Simulation summary

At the HSE06 level, NbFe3Te4 in P-43m shows a largest spin moment on one atom of 3.109 μB. At the r2SCAN level, AgAlTiS4 in C2 shows a volume of 23 Å³/atom. According to EAM (force field), MoW2Al6 in C222 has a volume of 16 Å³/atom. According to LDA, MgZr2Mo in P4/mmm (remark: doubtful: it includes the strain energy of another functional's geometry) has an energy of formation of 0.0 eV/atom. At the LDA level, Re3S3SeTe2 in Cm shows a density of states within about 0.2 eV of the Fermi level of 0.423 states/eV per atom, a spin polarisation near the Fermi level of 0.95 % and a largest spin moment on one atom of 0.338 μB. At the r2SCAN+D3(BJ) level, C6H8O4 in P1 shows a volume of 9 Å³/atom. When it is measured, the volume is 9.21 Å³/atom (293 K, diffraction). According to HSE06+D3, GeH3Cl in Cmc2_1 has a volume of 17 Å³/atom. At the r2SCAN level, TaCo3Al2 in P4/mmm shows a lowest optical phonon at the zone centre (negative if imaginary) of 118.2 cm⁻¹. At the PBEsol+DMFT level, Mo6Ni7 in R-3m (+1% uniaxial strain along [1-100]) shows a calculated band gap of 0.0 eV. At the PBEsol level, MnMo7 in P4/mmm (under biaxial strain of +1.6% in the (100) plane) shows a net moment of 0.2 μB/atom. At the rVV10 level, C10H4N4S4 in P21/c (at 4 GPa) (remark: doubtful) shows a hole mass (harmonic mean over directions) of 0.856 m_e. According to PBEsol+D3(BJ), Cd3GeO4 in P1 has a mean electron mass of 0.33 m_e. According to PBEsol, RuCo2Ni in Cm (at 16 GPa) has a net moment of 0.5 μB/atom. At the r2SCAN level, Cd2Bi2O7 in C2/m shows an onset of strong absorption (10 per μm) of 1.658 eV, a reflectance at 589 nm of 24.02 %, a refractive index at 589 nm of 2.557, an extinction coefficient at 589 nm of 0.900, a refractive index at 193 nm of 1.866 and an extinction coefficient at 193 nm of 0.806. According to PBEsol, Mo2Cr3Fe in R-3m has an energy of formation of 0.0 eV/atom. At the r2SCAN level, Y2ZrIr3 in P4/mmm shows a volume of 19 Å³/atom.